Simulation summary

Calculations on a neutral Ni antisite on the Si site in NiCo3Si8 [Pm-3m] (24-atom cell) with DFT (LDA) yield a density of states within about 0.4 eV of the Fermi energy of 0.397 states/eV per atom.
With DFT-r2SCAN, we obtain for HfZrN [Cmmm] a V/N of 15.8 Å³ per atom.
Calculations on HgPdMgLi [F-43m] with DFT-PBE yield a density of states within about 0.4 eV of the Fermi energy of 0.337 states/eV per atom.
With DFT-PBE, we obtain for W2B (ditungsten boride) [I4/mcm] a density of states within about 0.4 eV of the Fermi energy of 0.545 states/eV per atom.
Calculations on the (010) surface of ZrTiSi2 [Pmn21] (13.5 Å film) with DFT-PBE yield a density of states within about 0.2 eV of the Fermi energy of 0.566 states/eV per atom.
With DFT-PBEsol, we obtain for NiMg3F8 [P2/m] a largest local spin magnetic moment μ_spin of 1.709 μ_B.
With DFT-PBE, we obtain for HfSnW2O10 [Cm] a formation energy of -2.19 eV/atom.
Calculations on the neutral H self-interstitial in α-LiH2N (64-atom cell, from the pure elements) with DFT-PBEsol yield a defect formation enthalpy ΔHf of 1.79 eV.
With DFT-PBEsol, we obtain for the neutral Sc vacancy in ScY [P-6m2] (under -2.4% of biaxial strain in the (0001) plane, 36-atom cell) a mean outward displacement of first-shell atoms from the defect site of 0.020 Å and a largest host-atom relaxation distance of 0.065 Å.
With DFT-PBE, we obtain for KTaO3 [Pm-3m] an a-axis length of 4.029 Å. Experimentally, KTaO3 (Pm-3m) has a = 3.984 Å (X-ray powder diffraction).
Calculations on a P substitutional on S (site 3 of 4) in MoNbS4 [Cm] (1 in 24) with r2SCAN+D3(BJ) yield a substitution energy of 2.02 eV.
With DFT-PBEsol, we obtain for AlInPAs (11-20) [R3m] (4.1 Å film) an ionization energy of 5.55 eV.